First-principles data

PBEsol run on TaWAs2 [Pmm2], -3.6% biaxial strain in the (100) plane finished: DOS within ~0.2 eV of E_F = 0.386 states/eV per atom, mean Fermi velocity ⟨v_F⟩ = 4.334 10⁵ m/s, E_strained − E_unstrained = 52.20 meV/atom, ⟨σ_∥⟩ (tension positive) = -13.89 GPa
SCAN run on GeSi₅ [P3̄m1] finished: calculated band-gap energy = 0.58 eV
PET-OMat-S+D3(BJ) (machine-learned potential) run on InI [Cmcm] finished: mean atomic volume = 35.8 Å³/atom; vs measured: volume = 37.20 Å³/atom (diffraction)
TPSS run on GeSi₆ [R3m] finished: CBM effective mass = 0.26 mₑ
HSE06@PBE run on BaLi₂S₂ [P3̄m1] finished: calculated E_g^dir = 4.052 eV
MACE-MPA-0 (machine-learned potential) run on Ni₄GeSi₃ [R3], -0.5% (112̄0) biaxial strain finished: E_strained − E_unstrained = 0.474 meV/atom, ⟨σ_∥⟩ (tension positive) = -1.287 GPa
PBE run on PbSi2N4 [Cc] finished: CBM effective mass = 0.23 mₑ
PBEsol run on HfMoN2 [P-6m2], at 6 GPa (remark: without LO-TO splitting) finished: highest optical phonon frequency at Γ = 575 1/cm
PBE run on Fe2Co4InSi [R-3m] finished: mean atomic volume = 12.3 Å³/atom
r2SCAN run on Ta₃AlC₂ MAX phase finished: length of lattice vector a = 3.090 Å, unit cell dimension c = 19.21 Å, crystal density = 12.41 g/cm^3, nearest-neighbor distance averaged over all atoms = 2.303 Å; vs measured: a = 3.09, c = 19.135 Å (293 K, diffraction), density = 12.2 g/cm³ (theoretical density from lattice parameters)
PBE run on Pd₃AgSn [R3m] finished: lowest ω_opt(Γ) (< 0 if imaginary) = 37.85 1/cm
PET-OMat-S (machine-learned potential) run on CrMn₃Ge₄ [R3], uniaxially strained by -1.2% along [0001] finished: E_strained − E_unstrained = 1.382 meV/atom, uniaxial stress (+ tensile, − compressive) = -2.578 GPa
optB88-vdW run on TiMoCo₄ [F4̄3m], +1.5% uniaxial deformation along [111], cell otherwise fixed finished: DOS within ~0.2 eV of E_F = 1.784 states/eV per atom
PET-MAD-S 1.6 (machine-learned potential) run on InGa₂N₂Sb [P3m1] finished: lowest ω_opt(Γ) (< 0 if imaginary) = 35.57 1/cm
PBEsol run on CsSn₂AsBr₂ [P6̄m2] finished: crystal density = 5.186 g/cm^3, nearest-neighbor distance averaged over all atoms = 3.138 Å, length of lattice vector a = 4.223 Å, unit cell dimension c = 12.54 Å, average of the 6 shortest interatomic distances from the Cs site = 3.456 Å
PBE run on CdSiBi2 [P3m1] finished: DOS within ~0.2 eV of E_F = 0.464 states/eV per atom, mean Fermi velocity ⟨v_F⟩ = 4.243 10⁵ m/s
PBE+U run on TbV₇O₁₂ [C2/m] finished: length of lattice vector a = 10.59 Å, b-axis length = 7.640 Å, unit cell dimension c = 7.515 Å, lattice angle β of the conventional cell = 134.1 degrees
PBE run on BaNiO3-type BaTiS₃, at 6 gigapascals finished: length of lattice vector a = 6.530 Å, unit cell dimension c = 5.659 Å, crystal density = 4.471 g/cm^3, nearest-neighbor distance averaged over all atoms = 2.575 Å, shortest S nearest-neighbour distance = 2.402 Å, maximum first-shell bond length around sulfur = 2.402 Å; vs measured: BaTiS3 (BaNiO3 type, P63/mmc) at ambient pressure: a = 6.73, c = 5.829 Å (hexagonal axes, may be orthorhombic)
PBE run on SnSiSe4 [I-4] (remark: doubtful) finished: harmonic mean of the directional hole effective masses = 0.746 mₑ
PET-OMat-S (machine-learned potential) run on Pb₃S₂Se [C2/m], shear strain of +1.5% between the [001] and [010] directions finished: E_strained − E_unstrained = 0.280 meV/atom, shear stress = 0.217 GPa
r2SCAN run on CsNaI₂ [P3̄m1] finished: mean atomic volume = 44.8 Å³/atom
MACE-MPA-0 (machine-learned potential) run on CoNi4Si10 [Immm], +2% uniaxial strain along [001] finished: E_strained − E_unstrained = 2.618 meV/atom, uniaxial stress (+ tensile, − compressive) = 3.125 GPa
PBE run on Na₂LiAlH₆ [Fm3̄m], uniaxially strained by +2% along [110] finished: CBM effective mass = 0.54 mₑ
LDA run on Sn₂ScTaO₆ [P4/mmm] finished: mean atomic volume = 12.9 Å³/atom
B3LYP run on Y2Sc2AlIn3N8 [P2], +1.5% uniaxial strain along [001], other dimensions held finished: calculated E_g^dir = 2.407 eV
LDA run on CuBiNF [R3m] finished: mean atomic volume = 13.7 Å³/atom
PBEsol run on PtNiGeSi [P2₁/m], ε_biax = -2.25% in the (100) plane, all other strains zero finished: calculated band-gap energy = 0.00 eV
MACE-MPA-0 (machine-learned potential) run on FeLa2BiO6 [R-3], -0.8% uniaxial strain along [1-100] finished: mean atomic volume = 14.8 Å³/atom
PBEsol run on TaNbCN [P3m1] finished: length of lattice vector a = 3.008 Å, unit cell dimension c = 5.442 Å, crystal density = 11.68 g/cm^3, nearest-neighbor distance averaged over all atoms = 2.197 Å, shortest C nearest-neighbour distance = 2.189 Å, maximum first-shell bond length around carbon = 2.190 Å
r2SCAN run on Zn₆MoWN₈ [Pm] finished: shortest W nearest-neighbour distance = 1.865 Å, maximum first-shell bond length around tungsten = 1.885 Å
r2SCAN run on AuCrO2 [R-3m], on the lattice of AgCrO2 (remark: without LO-TO splitting) finished: highest optical phonon frequency at Γ = 638 1/cm
r2SCAN run on Pt2MnGa [Fm-3m] finished: mean atomic volume = 14.8 Å³/atom